First-principles data

BLYP gives VPtPd2Si4 (Pm) a calculated electronic band gap of 0.00 eV.

PET-OMat-S (machine-learned potential) gives 2H-Ag (ε_biax = -1.5% in the (0001) plane) a strain energy per atom of 3.382 meV/atom and a mean in-plane stress (negative in compression) of -2.288 GPa.

PET-OMat-S (machine-learned potential) gives wurtzite InSb (under uniaxial strain of +1.2% in the [11-20] direction) a lowest q = 0 optical phonon frequency ν_opt (minus sign if imaginary) of 30.68 1/cm.

MACE-MPA-0 (machine-learned potential) predicts that Cd1 Se4 Zn3 (P-43m) (ε_biax = +1.6% in the (001) plane) has a strain energy per atom of 2.123 meV/atom and a mean in-plane stress (negative in compression) of 0.836 GPa.

GGA-PBE gives Mo1 Re3 (Pmm2) a V/N of 15.2 Å^3/atom.

GW (G0W0 from LDA) gives hexagonal diamond Si (P6_3/mmc) (+3.6% equibiaxial strain in (0001), other strain components zero) a calculated electronic band gap of 0.97 eV. Measurements on unstrained Si (4-layer polytype, P63/mmc) find a band gap of 1.2 eV (optical transmission).

SCAN predicts that AlGaNSb (Pc) (remark: doubtful: it includes the strain energy of another functional's geometry) has a formation enthalpy of -0.33 eV atom⁻¹.

GGA-PBEsol gives Cd1 Mn1 Te2 (R3m) (pressurized to 2 GPa) (remark: not the ground state) a V/N of 30.9 Å^3/atom.

HSE06@PBE gives C1 O4 Si1 (P2_1) (ε_biax = -2.4% in the (001) plane) a calculated electronic band gap of 8.55 eV.

GGA-PBEsol gives β-quartz SiO2 ([11-20], [1-100] shear strain component = +4.5%) a calculated direct gap E_g,dir of 5.596 eV. Experiment gives unstrained SiO2 (P42/mnm) an optical gap of 8.75 eV (single crystal, 290 K, optical absorption threshold).

r²SCAN predicts that Si4 Ta1 Ti1 Zr2 (Pmm2) has a V/N of 16.9 Å^3/atom.

SevenNet-l3i5 (machine-learned potential) gives As3 Ta2 (C2/m) a lowest q = 0 optical phonon frequency ν_opt (minus sign if imaginary) of 67.31 1/cm.

PET-MAD-S 1.6 (machine-learned potential) predicts that Ir2ZnSi2 (P-3m1) (+0.5% biaxial strain in the (0001) plane) has a V/N of 14.7 Å^3/atom.

PBE0@PBE predicts that orthorhombic GeS (Pnma) has a calculated electronic band gap of 2.26 eV. In the lab, it shows a band gap of 1.7 eV (approximate value).

GGA-PBE predicts that Gd1 Ni1 (Cmcm) has an a of 3.765 angstrom, a lattice parameter b of 10.39 angstrom, a cell length c of 4.220 angstrom, a ρ of 8.684 g/cc, an average distance from each atom to its closest neighbor of 2.741 angstrom and a smallest first-neighbour distance of gadolinium of 2.891 angstrom. Experimentally, it has a = 3.764, b = 10.329, c = 4.242 Å (diffraction, on the paper's own axes) and a density of 8705 kg/m³ (CrB type, polycrystal).

GGA-PBE predicts that hexagonal BaVSe3 (P63/mmc) has a density of electronic states g(E) within roughly 0.2 eV on either side of the Fermi level of 0.769 states/eV per atom, a spin polarisation near the Fermi level of 69.68 % and a maximum site-projected spin moment of 1.034 Bohr magnetons.